How well do first-principles methods describe Na2Co2(C2O4)3·2H2O (P21/c)?

Volume: calculated: r²SCAN+U+rVV10 10.89 Å³/atom | experiment: 11.28 Å³/atom (293 K, diffraction)